Simulation summary

* CoW (Pmma): PBE computed VBM–CBM gap 0.0 eV
* SnTeO4 (Cmmm): HSE06@PBE computed VBM–CBM gap 1.4 eV
* AgC6 (P6/mmm): PBE computed VBM–CBM gap 0.0 eV
* Na3SbS3 (R3c), at 4 GPa: HSE06@PBE (remark: doubtful: the step to a band edge, which was taken from another method's bands, may not hold here) computed VBM–CBM gap 3.1 eV
* ZrNbCN (R3m), using the TiNbCN cell parameters: optB88-vdW computed VBM–CBM gap 0.0 eV
* CoPt2NiAl4 (Amm2), +1.5% biaxial strain in the (001) plane: BLYP computed VBM–CBM gap 0.0 eV
* K2TaNbO6 (Pm), +4.5% uniaxial strain along [001]: HSE06@PBE computed VBM–CBM gap 3.6 eV [experimental value: unstrained KTa0.5Nb0.5O3 (alloy): band gap 3.6 eV]
* orthorhombic MgGeN2, (001) plane strained biaxially by -3%, remaining dimensions unchanged: r2SCAN+rVV10 computed VBM–CBM gap 3.9 eV [experimental value: MgGeN2 (Pna21): band gap 4.28 eV (film, optical transmittance)]
* W2MoReSeS7, sheet: PBE computed VBM–CBM gap 0.0 eV
* Ta5WN3 (Cm), -2% (100) biaxial strain: PBE computed VBM–CBM gap 0.0 eV
* YCl (R-3m), using the ZrCl cell parameters: PBE+D3(BJ) computed VBM–CBM gap 0.0 eV
* InAl2N3 (I-4m2), using the GaAl2N3 cell parameters: HSE06@PBE computed VBM–CBM gap 3.5 eV
* ordered MoSe1.5Te0.5 (P3m1), +0.8% (0001) biaxial strain: HSE06@PBE computed VBM–CBM gap 1.1 eV [experimental value: MoSe1.5Te0.5 (alloy, P63/mmc): optical gap 1.42 eV (1 layer, photoluminescence peak)]
* ScIn2N3 (Cmc2_1), -1% [001] uniaxial strain: HSE06 (remark: doubtful: the step to a band edge, which was taken from another method's bands, may not hold here) computed VBM–CBM gap 2.6 eV
* ordered AlP0.25As0.75 (Pmm2), (001) plane strained biaxially by +3%, remaining dimensions unchanged: HSE06@PBE computed VBM–CBM gap 2.0 eV
* Ge5Si3 (P3m1), -2.4% uniaxial strain along [11-20], other dimensions held: PBEsol0 computed VBM–CBM gap 1.2 eV
* Li2SrNb2O7 (I4/mmm): HSE06@PBE computed VBM–CBM gap 3.5 eV
* NiSe (Cmcm), using the VSe cell parameters: PBEsol computed VBM–CBM gap 0.0 eV
* TiSiC2 (P6_3mc): PBE computed VBM–CBM gap 1.0 eV
* Pb3HfZr2O9 (Cmmm): HSE06@PBE computed VBM–CBM gap 3.5 eV
* rutile HfO2 (P4_2/mnm), +1.5% (001) biaxial strain: GW (G0W0 from PBE) computed VBM–CBM gap 5.3 eV [experimental value: unstrained HfO2 (phase not stated): band gap 5.5 eV (bulk)]
* NbMoRuAu (F-43m), at 2 gigapascals: PBEsol computed VBM–CBM gap 0.0 eV
* LaBiAl2O6 (P4/mmm), on the lattice of LaBiFe2O6: PBEsol computed VBM–CBM gap 2.8 eV